According to r2SCAN meta-GGA, In3Ga12Al (P4/mmm) has a cell volume per atom of 19.7 A^3/atom.
At the r2SCAN meta-GGA level, Ca2Cu3AuGa4 (#115) shows a 11 component of the elastic stiffness tensor in Voigt notation of 121 GPa, a 12 component of the elastic stiffness tensor in Voigt notation of 40.8 GPa, a 13 component of the elastic stiffness tensor in Voigt notation of 69.9 GPa, a 33 component of the elastic stiffness tensor in Voigt notation of 128 GPa, a 44 component of the elastic stiffness tensor in Voigt notation of 33.0 GPa and a 66 component of the elastic stiffness tensor in Voigt notation of 26.0 GPa.
When ErBi (Fm-3m) is measured, the volume is 29.59 Å³/atom (diffraction). At the r²SCAN+rVV10 level, ErBi (Fm-3m) shows a cell volume per atom of 30.1 A^3/atom.
According to r2SCAN meta-GGA, CrB-type YGe (#63) has an Y 4d partial density of states at the Fermi level per eV per Y atom of 0.65, a Ge 4s partial density of states at the Fermi level per eV per Ge atom of 0.006 and a Ge 4p partial density of states at the Fermi level per eV per Ge atom of 0.19.